CsLiMo3O10 (Pnma): calculated and measured properties

Volume: experiment: 15.17 Å³/atom (296 K, diffraction) | calculated: r2SCAN 15.45 Å³/atom